Measurements on LaSb2 (Cmce) find a formation enthalpy of -276 kJ/mol (300 K, direct-reaction isoperibol calorimetry). Calculations on monoclinic LaSb₂ in P2₁/c with SevenNet-0 (machine-learned potential) (remark: doubtful) yield a ΔE_f of -0.90 eV atom⁻¹.
With PET-OMAD-S+D3(BJ) (machine-learned potential), we obtain for monoclinic YHTeSe in Pm a ΔE_f of -0.94 eV atom⁻¹.
Calculations on trigonal InTl₇S₄ in P3m1 with SCAN+rVV10 yield a ΔE_f of -0.40 eV atom⁻¹.
Calculations on tetragonal Si₃C₂Ge in I4̄m2 with DFT (PBEsol) yield a ΔE_f of 0.15 eV atom⁻¹.
Calculations on trigonal RuNaF₆ in P312 with RPA@r²SCAN yield a ΔE_f of -2.04 eV atom⁻¹.
Calculations on monoclinic AlSc₂Y₃N₆ in C2/m with DFT (r2SCAN) yield a ΔE_f of -1.79 eV atom⁻¹.
Calculations on tetragonal Au₅SiSb in P4/mmm with vdW-DF2 yield a ΔE_f of 0.09 eV atom⁻¹.
With SevenNet-l3i5 (machine-learned potential), we obtain for monoclinic Ga₂AgRh₃ in P2/m a ΔE_f of -0.41 eV atom⁻¹.
With r²SCAN+D3(BJ), we obtain for MgTi2Au3 in P4/mmm a ΔE_f of -0.50 eV atom⁻¹.
With DFT (PBEsol), we obtain for hexagonal TiNbCN in P6̄m2 a ΔE_f of -0.90 eV atom⁻¹.
Calculations on orthorhombic Ta₃HfCN₃ in Amm2 with SevenNet-l3i5 (machine-learned potential) yield a ΔE_f of -1.10 eV atom⁻¹.
Calculations on orthorhombic Ti₂BC in Amm2 with r²SCAN+SOC yield a ΔE_f of -0.80 eV atom⁻¹.